Computed values

When unstrained WN (P-6m2) is measured, the volume is 10.23 Å³/atom (diffraction).
Task: estimate the GGA-PBE result for δ-WN [P-6m2] (-0.8% biaxial strain in the (0001) plane).
Answer: V/N 10 Å³ per atom

Q: What does GGA-PBEsol give for CaTaSbO6 [F-43m]?
A: The conduction-band effective mass is 0.37 m_e.

Q: What does MACE-MPA-0+D3(BJ) (machine-learned potential) give for Lu2InGaSe6 [P-6m2]?
A: The ΔH_f is -1.1 eV atom⁻¹.

Task: estimate the r²SCAN result for InGaNAs [R3m].
Answer: ΔH_f -0.2 eV atom⁻¹

Q: What does GGA-PBE give for MnFeGa2F10 [C2/m] (under biaxial strain of -1.5% in the (001) plane)?
A: The net spin moment is 0.6 μ_B/atom.

Task: estimate the LDA (VWN) result for MnRhAg2 [Fm-3m] (P = 3 GPa).
Answer: DOS within ~0.2 eV of E_F 0.458 states/eV per atom, mean Fermi speed 4.386 10⁵ m/s, electron spin polarization in an energy window around E_F -29.38 % and largest local magnetic moment (spin contribution) 3.998 Bohr magnetons

Experiment gives unstrained SnO2 (P42/mnm) a band gap of 3.6 eV (bulk).
Task: estimate the GW (G0W0@PBE) result for rutile tin(IV) oxide [P42/mnm] (uniaxially strained by +1.5% along [100]).
Answer: calculated band gap E_g 2.5 eV

Q: What does GGA-PBE give for Pd4Al3Si [R3]?
A: The crystal density is 7.616 g/cc, the mean nearest-neighbour (NN) spacing is 2.545 Å, the a-axis lattice constant is 6.950 Å, the c is 8.361 Å and the average distance from the Al site to its 13 nearest neighbors is 2.805 Å.

Task: estimate the GGA-PBE result for Ge5Sn7 [P3m1].
Answer: ΔH_f 0.1 eV atom⁻¹

Q: What does GGA-PBEsol give for FePdAsCl [Pmm2]?
A: The net spin moment is 0.7 μ_B/atom.

Q: What does GGA-PBEsol give for ScInAl2As4 [P4/mmm]?
A: The ΔH_f is -0.4 eV atom⁻¹.

Task: estimate the GGA-PBEsol result for Mg2SSe [P-4m2] (under biaxial strain of +2% in the (001) plane).
Answer: strain perpendicular to the (001) plane -3.075 %

Q: What does GGA-PBE give for BaPbTi2O6 [P4/mmm]?
A: The V/N is 13 Å³ per atom.

Task: estimate the optB86b-vdW result for AuCu5Sn6 [P-3m1] (uniaxially strained by -1.5% along [0001]).
Answer: calculated band gap E_g 0.0 eV

Experiment gives RuSi (phase not stated) a formation enthalpy of -84.5 kJ/mol (298 K).
Q: What does PET-OMAD-S (machine-learned potential) give for ruthenium monosilicide (RuSi) [Pnma]?
A: The ΔH_f is -0.7 eV atom⁻¹.

In the lab, unstrained Cu2O (cuprite, Pn-3m) shows a hole mass of 0.58 m_e.
Task: estimate the r²SCAN result for cuprite (red copper oxide) (under biaxial strain of -1.2% in the (001) plane).
Answer: directional harmonic mean hole mass ⟨1/m_h*⟩⁻¹ 0.451 m_e, strain energy 0.808 meV per atom and mean in-plane stress (negative in compression) -0.691 GPa

Q: What does r²SCAN give for PbCaNb2O6 [P4/mmm] (remark: doubtful: it includes the strain energy of another functional's geometry)?
A: The ΔH_f is -2.6 eV atom⁻¹.

Task: estimate the PBE+rVV10L result for HfZrN2 [Amm2].
Answer: calculated band gap E_g 0.0 eV

Q: What does LDA give for AlGaB2N4 [P-42m]?
A: The V/N is 8 Å³ per atom.

Task: estimate the HSE06 result for HgV2S4 [Fd-3m].
Answer: largest local magnetic moment (spin contribution) 1.911 Bohr magnetons

Q: What does PBE+D3(BJ) give for WMoS2Se2 [P-6m2] (P = 2 GPa)?
A: The a-axis lattice constant is 3.195 Å, the c is 12.15 Å, the crystal density is 7.761 g/cc, the mean nearest-neighbour (NN) spacing is 2.462 Å, the minimum first-shell distance around Se is 2.518 Å and the maximum first-shell Se–neighbour separation r_max is 2.518 Å.

Q: What does r²SCAN give for InGaO3 [R3c]?
A: The conduction-band effective mass is 0.21 m_e.

Task: estimate the SevenNet-0 (machine-learned potential) result for LaPd2Ge2 [I4/mmm].
Answer: V/N 20 Å³ per atom

Task: estimate the r²SCAN result for Mg3Zn3In4N8 [C2].
Answer: crystal density 5.678 g/cc, mean nearest-neighbour (NN) spacing 2.047 Å, a-axis lattice constant 12.04 Å, unit-cell edge length b 6.992 Å, c 5.853 Å and cell angle beta (conventional cell) 93.84 degrees

Q: What does GGA-PBE give for CaHfAg2Sn4 [P4/mmm]?
A: The V/N is 23 Å³ per atom.

Task: estimate the LDA result for SbAlNP [R3m].
Answer: ΔH_f -0.4 eV atom⁻¹

Task: estimate the HSE06@PBE result for Ba2ZnTeO6 [Fm-3m] (under biaxial strain of -1% in the (001) plane).
Answer: calculated lowest direct band-gap energy E_dir 2.400 eV

Task: estimate the LDA result for Fe3Pt2Co3 [P-4m2].
Answer: net spin moment 1.7 μ_B/atom

Q: What does GGA-PBEsol give for Eu2PtAu [Fm-3m] (+2.4% biaxial strain in the (001) plane, other dimensions held)?
A: The calculated band gap E_g is 0.0 eV.

Q: What does SevenNet-l3i5 (machine-learned potential) give for Cd8S7Se [P3m1]?
A: The V/N is 27 Å³ per atom.

Q: What does r2SCAN0 give for perovskite RbMnF3 [Pm-3m]?
A: The net spin moment is 0.0 μ_B/atom.

Q: What does GGA-PBEsol give for BaCaZr2O6 [I-42m]?
A: The V/N is 14 Å³ per atom.